DFT results

| formula | space group | case | method | remark | result | observed |
|---|---|---|---|---|---|---|
| PdNi3Si4 | Pm | at the lattice parameters of PdNi3Ge4 | r²SCAN | - | density of states within about 0.2 eV of the Fermi level 0.281 states/eV per atom | - |
| CsCl-type iron rhodium | - | - | PBE | - | magnetic moment 2.1 μB/atom | saturation moment per atom 1.85 μB (CsCl-type, polycrystal, 52.0 at.% Rh; high-temperature ferromagnetic phase, extrapolated to 0 K, magnetization) |
| HfZrN2 | P4/nmm | - | PBE | - | density 10.35 g/cm³; mean distance to the nearest neighbour 2.265 Å; lattice constant a 3.231 Å; lattice constant c 9.154 Å; mean distance from the Zr site to its 6 nearest neighbours 2.295 Å | - |
| RuCoSnAl | P4mm | at the lattice parameters of RuCoGaAl | optB88-vdW | - | theoretical band gap 0.0 eV | - |
| PbPt3S4Se4 | P2/m | - | LDA | doubtful: it includes the strain energy of another functional's geometry | formation energy -0.3 eV/atom | - |
| hexagonal delafossite copper scandium oxide | - | - | PBEsol | - | static dielectric constant 13 | - |
| PtGe3Se3Te | P4/mmm | +2% uniaxial deformation along [110], cell otherwise fixed | r²SCAN | - | mean distance to the nearest neighbour 2.750 Å; shortest distance from Pt to its first shell of neighbours 2.750 Å; longest distance from Pt to its first shell of neighbours 2.825 Å | - |
| CoIn2F8 | P2_1/c | - | r²SCAN | - | largest spin moment on one atom 2.780 μB | - |
| Cd2PI | R3m | (0001) biaxial strain, ε = -1.5% | PBE+D3(BJ) | - | volume 30 Å³/atom | - |
| PtNiSi4 | R-3m | - | PBEsol | - | density 6.951 g/cm³; mean distance to the nearest neighbour 2.364 Å; lattice constant a 3.959 Å; lattice constant c 19.33 Å; mean distance from the Pt site to its 8 nearest neighbours 2.473 Å | - |
| hafnium oxide (HfO2) | C2/m | (100) biaxial strain, ε = -1.6% | GLLB-SC | - | theoretical smallest direct gap 8.403 eV | unstrained HfO2 (phase not stated): smallest direct gap 5.9 eV |
| manganese dioxide (MnO2) | Fd-3m | - | r²SCAN | not the ground state | bulk modulus 116 GPa | MnO2 (pyrolusite, P42/mnm): bulk modulus 260 GPa (isothermal) |
| CaHfAs2 | R-3m | - | PBEsol | - | formation energy -1.2 eV/atom | - |
| Hf2TaNbC4 | C2/m | (001) biaxial strain, ε = -1.5% | BLYP | - | density of states within about 0.2 eV of the Fermi level 0.293 states/eV per atom | - |
| NbW | Cmmm | at p = 9 GPa | PBEsol | - | theoretical band gap 0.0 eV | - |
| Ni5Cu3In4 | P3m1 | - | PBE | - | density of states within about 0.4 eV of the Fermi level 0.541 states/eV per atom | - |
| MnFePd | I4mm | - | PBE | - | volume 13 Å³/atom | - |
| alpha-cristobalite SiO2 | P41212 | -1% uniaxial strain along [110] | PBEsol | - | volume 15 Å³/atom | unstrained SiO2 (P41212): volume 14.36 Å³/atom (301 K, diffraction) |
| Tl2Te5 | I4/m | - | PBEsol | - | density 7.429 g/cm³; mean distance to the nearest neighbour 2.925 Å; lattice constant a 7.950 Å; lattice constant c 7.404 Å; mean distance from the Tl site to its 4 nearest neighbours 2.911 Å | - |
| rutile titanium dioxide | - | (001) biaxial strain, ε = -0.75% | GFN1-xTB (tight binding) | - | hole mass (harmonic mean over directions) 0.827 m_e; energy relative to the unstrained cell 0.819 meV/atom; mean in-plane stress, positive in tension -1.900 GPa | unstrained TiO2 (anatase, I41/amd): hole mass 0.8 m_e (298 K) |
| hafnium disulfide (HfS2) | - | sheet | LDA | - | electron affinity 5.4 eV | - |
| TiTa3NbC5 | Imm2 | +0.75% [001] uniaxial strain | WC | - | density of states within about 0.2 eV of the Fermi level 0.313 states/eV per atom | - |
| Rb2NaSbCl6 | Fm-3m | - | optB88-vdW | - | electron effective mass 0.56 m_e | - |
| In3GaN4 | P-43m | - | PET-OMat-S+D3(BJ) (machine-learned potential) | - | volume 15 Å³/atom | - |